DFT results

We ran PBEsol on SnGeSi2O8 [P3] and found that its volume is 18.2 Å³ per atom.
We ran PBEsol on In₂PSb [P3m1] and found that its volume is 29.8 Å³ per atom.
When Sc4AlN5 [C2/m] is calculated with PBEsol, the volume is 10.7 Å³ per atom.
When Cd4Se3S [P-43m] is calculated with PBEsol+D3(BJ), the volume is 26.5 Å³ per atom.
When Si2GeN4 [Imma] is calculated with r2SCAN+D3(BJ)-ATM, the volume is 8.7 Å³ per atom.
We ran r2SCAN on Sc₃In₂N₅ [Immm] and found that its volume is 12.0 Å³ per atom.
When Mn₂VPO₇ [Cm] is calculated with PBE, the volume is 12.1 Å³ per atom.
We ran PET-MAD-S 1.6 (machine-learned potential) on Pb₂SnSe₃ [Immm] and found that its volume is 28.9 Å³ per atom.
We ran PET-OMat-S (machine-learned potential) on K₂PtH₄ [I4/mmm] and found that its volume is 18.7 Å³ per atom.
When HfTa₂NbC₄ [C2/m] is calculated with PET-OMat-S (machine-learned potential), the volume is 11.6 Å³ per atom.
When half-Heusler LiZnAs [F-43m] is calculated with MACE-MPA-0 (machine-learned potential), the volume is 17.9 Å³ per atom.
We ran MACE-MPA-0 (machine-learned potential) on CsPbI2Br perovskite [P4/mmm] and found that its volume is 49.6 Å³ per atom. In experiments on CsPbI2Br (P21/m), the volume is 48.16 Å³/atom (295 K, diffraction).